{"formula": "Cs₂PbCl₂At₂", "sg": "I4/mmm", "case": "under 3 GPa pressure", "xc": "HSE12s", "theoretical minimum direct energy gap [eV]": 2.685}
{"formula": "K₂Pt", "sg": "Fm3̄m", "xc": "WC", "theoretical minimum direct energy gap [eV]": 1.353}
{"formula": "SrCdS₂O₈", "sg": "R3̄", "xc": "r2SCAN+D4", "theoretical minimum direct energy gap [eV]": 5.531}
{"formula": "ScSBr", "sg": "C2/m", "xc": "HSE06+D3(BJ)", "theoretical minimum direct energy gap [eV]": 3.775}
{"formula": "HfO2", "sg": "P42/nmc", "case": "-1.5% biaxial strain in the (110) plane", "xc": "HSE06", "theoretical minimum direct energy gap [eV]": 6.404, "experimental value": "unstrained HfO2 (monoclinic, P21/c): smallest direct gap 5.61 eV (powder, 300 K, diffuse reflectance)"}
{"formula": "CdCN₂", "sg": "R3̄m", "case": "shear strain of +2.4% between the [112̄0] and [11̄00] directions", "xc": "DSH", "theoretical minimum direct energy gap [eV]": 4.521}
{"formula": "BaYAgS₃", "sg": "Cmcm", "xc": "HSE06", "theoretical minimum direct energy gap [eV]": 2.842}
{"formula": "BeZnS₂", "sg": "Pmc2₁", "xc": "LDA", "theoretical minimum direct energy gap [eV]": 3.027}
{"formula": "ScCuSeTe", "sg": "R3̄m", "xc": "GW (G0W0@r2SCAN)", "theoretical minimum direct energy gap [eV]": 2.116}
{"formula": "beta′-MoO3", "sg": "P21/c", "xc": "optB88-vdW", "theoretical minimum direct energy gap [eV]": 1.566, "experimental value": "MoO3 (orthorhombic alpha-MoO3, Pnma): smallest direct gap 3.2 eV (nanostructure, diffuse reflectance spectroscopy)"}
{"formula": "Mg₂Cd₃STe₄", "sg": "R3m", "xc": "GW (G0W0@r2SCAN)", "theoretical minimum direct energy gap [eV]": 1.976}
{"formula": "Al₃P₂As", "sg": "P4̄m2", "xc": "PBEsol", "theoretical minimum direct energy gap [eV]": 1.344}
{"formula": "Zn₃Cd₂In₂S₈", "sg": "F222", "case": "-1.2% biaxial strain parallel to (001)", "xc": "r²SCAN", "theoretical minimum direct energy gap [eV]": 1.742}
{"formula": "RbKSeS", "sg": "P3m1", "case": "constrained to the CsKSeS lattice", "xc": "SCAN", "theoretical minimum direct energy gap [eV]": 1.525}
{"formula": "stannite Cu₂HgSiTe₄", "sg": "I4̄2m", "case": "+2% biaxial strain parallel to (110)", "xc": "HISS+SOC", "theoretical minimum direct energy gap [eV]": 0.876, "total energy per atom referenced to zero strain [meV per atom]": 7.141, "mean in-plane normal stress in the tension-positive convention [GPa]": 2.014}
{"formula": "Ba₂MgF₆", "sg": "P3̄m1", "xc": "HSE06", "theoretical minimum direct energy gap [eV]": 9.731}
{"formula": "GaAl₄P₂As₃", "sg": "I4̄m2", "case": "+0.75% strain applied along the [110] axis", "xc": "HISS", "theoretical minimum direct energy gap [eV]": 2.535}